Task: estimate the DFT (PBEsol) result for Au3TaSe4 in P-43m.
Answer: ΔE$_f$ -0.29 eV per atom

Q: What does MS1 give for GaAg$_3$Sr in I4mm, tetragonal?
A: The density of electronic states g(E) within roughly 0.2 eV on either side of the Fermi level is 0.440 states/eV per atom.

Q: What does DSH give for Sr$_6$S$_5$Se in C2/m, monoclinic (biaxially strained by +1.5% in the (001) plane)?
A: The computed energy band gap is 4.21 eV.

Task: estimate the r2SCAN meta-GGA result for Na2AsInTe4 in P2/m.
Answer: mean As-site bond distance (CN = 6) 2.933 Å

Q: What does HSE06 hybrid DFT give for AlGa$_2$P$_3$ in I$\bar{4}$m2, tetragonal (biaxially strained by +1.5% in the (001) plane)?
A: The computed E$_g$ (direct) is 2.309 eV.

Task: estimate the r2SCAN meta-GGA result for MoTi$_2$ in I4/mmm, tetragonal.
Answer: density of electronic states g(E) within roughly 0.2 eV on either side of the Fermi level 1.535 states/eV per atom, mean magnitude of the group velocity on the Fermi surface 2.753 10⁵ m/s, direction-averaged Drude plasma frequency 5.039 eV, intraband plasma energy for polarisation parallel to the basal plane 5.484 eV, unscreened plasma frequency along c 4.004 eV and orientation-averaged ρλ product 6.561 10⁻¹⁶ Ω m²

Task: estimate the rev-vdW-DF2 result for PtMn in P4/mmm (+0.8% uniaxial strain along [001]) (remark: doubtful: the run may have ended in a false, metastable or unconverged electronic or spin state).
Answer: density of electronic states g(E) within roughly 0.4 eV on either side of the Fermi level 0.575 states/eV per atom and maximum local spin moment 3.597 μB
Measurements on unstrained PtMn (P4/mmm) find an ordered moment of 4.3 μB (for Mn, at room temperature).

Q: What does DFT-LDA give for CoYSi in P4/nmm, tetragonal (remark: doubtful: it includes the strain energy of another functional's geometry)?
A: The ΔE$_f$ is -0.78 eV per atom.